[SevenNet-0 (machine-learned potential)] SrSnF6 (space group Fm-3m): volume = 21.4 Å³/atom
[HISS] ZrCo2Al (space group I4/mmm) (remark: doubtful): volume = 15.2 Å³/atom
[hybrid DFT (HSE06)] AuSnSb2 (space group Cmmm), at 2 gigapascals: volume = 24.9 Å³/atom
[OFR2] NiAuIn (space group Imma): volume = 18.0 Å³/atom
[DFT (r2SCAN)] PbGe4C (space group I-4m2), at 3 gigapascals: volume = 20.6 Å³/atom
[PET-OMAD-S (machine-learned potential)] B2Al4AsSb5 (space group P3m1): volume = 24.2 Å³/atom
[DFT (r2SCAN)] MgZr3N (space group Pmmm): volume = 19.1 Å³/atom
[DFT (PBEsol)] BaPt2Ni (space group R-3m): volume = 22.5 Å³/atom
[DFT (PBEsol)] W2SeO5 (space group I4/mmm): volume = 15.6 Å³/atom
[OFR2] SiWCN (space group P3m1): volume = 10.9 Å³/atom
[DFT (PBEsol)] SrCaMgAs2 (space group Cmc21): volume = 25.9 Å³/atom
[DFT (r2SCAN)] BaCaH2O2At2 (space group Cm): volume = 25.7 Å³/atom
[DFT (PBEsol)] ordered Sr0.75Ca0.25Ag2 (space group Cm): volume = 24.0 Å³/atom
[MACE-MPA-0 (machine-learned potential)] W4C3 (space group I4/mmm): volume = 11.3 Å³/atom
[SevenNet-l3i5+D3(BJ) (machine-learned potential)] InGaAl4P6 (space group P3m1), -2% equibiaxial strain in (0001): volume = 20.3 Å³/atom
[HISS+SOC] MoIr2 (space group Cmcm): volume = 14.1 Å³/atom
[DFT (PBEsol)] ZrMoN2 (space group P-6m2): volume = 10.7 Å³/atom
[DFT (PBEsol)] ordered MoSi0.5Ge0.5 (space group Amm2): volume = 14.5 Å³/atom
[DFT-LDA] TaNb2Au6Ga3 (space group Cmmm): volume = 16.3 Å³/atom
[PET-MAD-S 1.6 (machine-learned potential)] AgZn2InO4 (space group I-42m): volume = 13.7 Å³/atom
[SevenNet-l3i5+D3(BJ) (machine-learned potential)] Zn6S3Se2Te (space group P3m1), +0.75% biaxial strain in the (0001) plane: volume = 22.2 Å³/atom
[DFT (r2SCAN)] PtNiCuAl3 (space group P3m1), uniaxially strained by +1.2% along [1-100]: volume = 13.1 Å³/atom
[optB88-vdW] Pd3AgCu2 (space group P-3m1): volume = 14.9 Å³/atom
[rVV10] Bi3S3Se2 (space group I4/mmm): volume = 26.4 Å³/atom
[hybrid DFT (HSE06)] LiZrSe2 (space group P-3m1): volume = 19.9 Å³/atom
[DFT (PBEsol)] LaGeAl (space group P-6m2): volume = 22.8 Å³/atom; vs observed: LaGeAl (I41md): volume 23.23 Å³/atom (diffraction)
[OFR2] TiNbRu6 (space group P4/mmm): volume = 14.1 Å³/atom
[hybrid DFT (HSE06)] Hf2NbV5S12 (space group P1): volume = 19.8 Å³/atom
[DFT (PBEsol)] SrCuH3 (space group Cmc21): volume = 11.9 Å³/atom
[DFT (r2SCAN)] Pd2AuZn (space group Cmmm): volume = 15.1 Å³/atom
[PET-OMat-S (machine-learned potential)] Sc3Ru2Pt (space group Cmmm): volume = 16.9 Å³/atom
[DFT-LDA] Sn (space group Cmcm): volume = 35.6 Å³/atom; vs observed: Sn (I41/amd): volume 27.05 Å³/atom (diffraction)